ThSi2-type barium digermanide
functional: r2SCAN+D3
computed band gap: 0.0 eV
experiment: BaGe2 (orthorhombic, Pnma): band gap 1.0 eV

HgCl2 [Pnma]
functional: LAK
computed band gap: 3.2 eV
experiment: band gap 4.4 eV

chalcopyrite copper indium disulfide, single point on the r2SCAN geometry
functional: LAK
computed band gap: 0.6 eV
experiment: band gap 1.55 eV (chalcopyrite, direct)

tetragonal TlInSe2 [I4/mcm], on the r2SCAN+rVV10 structure
functional: r2SCANh
computed band gap: 1.4 eV
experiment: band gap 1.1 eV

otavite (CdCO3) [R-3c]
functional: HSEsol
computed band gap: 4.8 eV

anhydrous beryllium sulfate (BeSO4) [I-4, #82]
functional: PBE0
computed band gap: 9.9 eV

siderite (iron(II) carbonate)
functional: revTPSS
computed band gap: 0.7 eV

orthorhombic lanthanum iron oxide [Pnma, #62], using the r2SCAN+U-optimized structure
functional: G0W0 from r2SCAN+U with spin-orbit coupling
computed band gap: 3.8 eV

cadmium selenochromite spinel
functional: RPBE
computed band gap: 0.6 eV
experiment: band gap 1.3 eV (spinel, 298 K, approximate)

Li2ZnGe [F-43m, #216], single point on the r2SCAN geometry
functional: PBE0
computed band gap: 0.9 eV

rhombohedral diantimony tritelluride [R-3m, #166], at the r2SCAN+rVV10 geometry
functional: r2SCANh
computed band gap: 0.6 eV
experiment: band gap 0.28 eV

Pr2Te4O11 [C2/c], on the r2SCAN structure
functional: an optimally tuned hybrid
remark: 4f levels left out
computed band gap: 5.3 eV